Simulation summary

With r2SCAN, we obtain for ZrRhSb (space group F-43m) (+0.5% biaxial strain in the (110) plane) a density of 8.350 g/cm³, a mean distance to the nearest neighbour of 2.726 Å, a shortest distance from Rh to its first shell of neighbours of 2.725 Å, a longest distance from Rh to its first shell of neighbours of 2.740 Å and a strain normal to the (110) plane of -0.422 %.
With r²SCAN+rVV10, we obtain for TaNbCo4Al6 (space group I4/mmm) a calculated band gap of 0.00 eV.
Calculations on TiV₂CN₂ (space group #156) (using the TiW₂CN₂ cell parameters) with r2SCAN yield a lowest optical phonon at the zone centre (negative if imaginary) of 150.6 cm⁻¹.
Calculations on Mg₃Sb₂ (space group #164) (+1.5% axial strain in the [0001] direction) with r2SCAN yield a lattice constant a of 4.556 Å, a lattice constant c of 7.353 Å, a density of 3.976 g/cm³, a mean distance to the nearest neighbour of 2.881 Å, a shortest distance from Sb to its first shell of neighbours of 2.821 Å and a longest distance from Sb to its first shell of neighbours of 3.124 Å. Experiment gives unstrained Mg3Sb2 (P-3m1) a = 4.564, c = 7.231 Å (polycrystal, powder X-ray diffraction). Experiment gives unstrained Mg3Sb2 (α, P-3m1) a density of 4.088 g/cm³.
With PBEsol, we obtain for Li₃ClIBr (space group #9) a transverse speed of sound in a polycrystal of 1.479 km/s and an elastic Debye temperature of 169.2 K.
With N12, we obtain for Ba₂CN₂Cl₂ (space group #12) a bulk modulus of 38 GPa.
Calculations on MgSnO₃ (space group #38) with rigid-ion Morse (force field) (remark: doubtful: it relaxed to a cell whose proportions differ from the given one's by over 8%) yield a highest zone-centre vibration of the computed cell of 866.1 cm⁻¹.
Calculations on HfGeO₄ (space group #31) with r2SCAN (remark: doubtful: two programs disagree under PBEsol) yield a mean lattice thermal conductivity at 300 K of 12.25 W/(m K) and a mean lattice thermal conductivity at 300 K with a single isotope of each element of 12.37 W/(m K).
With optB86b-vdW+SOC, we obtain for Pd₆GeSi₂ (space group #189) a density of states within about 0.2 eV of the Fermi level of 0.200 states/eV per atom.
With SG4, we obtain for TiNb3 (space group P4/mmm) an elastic constant C13 of 132.2 GPa, an elastic constant C33 of 231.1 GPa, an elastic constant C44 of 28.44 GPa, a Poisson's ratio (Hill average) of 0.399, a longitudinal speed of sound in a polycrystal of 5.188 km/s and a transverse speed of sound in a polycrystal of 2.128 km/s.
With r²SCAN+D3(BJ), we obtain for BaIn₂O₄ (space group #11) (remark: doubtful: it includes the strain energy of another functional's geometry) a formation energy of -2.21 eV/atom.
Calculations on PbRhCl₆ (space group #166) (using the BaRhCl₆ cell parameters) with r2SCAN yield a density of states within about 0.2 eV of the Fermi level of 0.546 states/eV per atom, a spin polarisation near the Fermi level of -88.76 % and a largest spin moment on one atom of 0.498 μB.
With PET-MAD-S 1.6 (machine-learned potential), we obtain for YRhTe (space group #216) ((111) plane strained biaxially by -2.4%) a volume of 22.5 Å³/atom.
With MACE-MPA-0+D3(BJ) (machine-learned potential), we obtain for CaMgPt₂O₆ (space group #146) a formation energy of -1.60 eV/atom.
With MACE-MPA-0 (machine-learned potential), we obtain for La₂Ni₂GeP (space group #187) (remark: without LO-TO splitting) a highest zone-center phonon of 254 cm-1.
Calculations on ZnSiN2 (space group I-42d) with HISS yield an elastic constant C13 of 183.5 GPa, an elastic constant C33 of 332.9 GPa, an elastic constant C44 of 200.2 GPa, a Poisson's ratio (Hill average) of 0.251, a longitudinal speed of sound in a polycrystal of 9.133 km/s and a transverse speed of sound in a polycrystal of 5.267 km/s.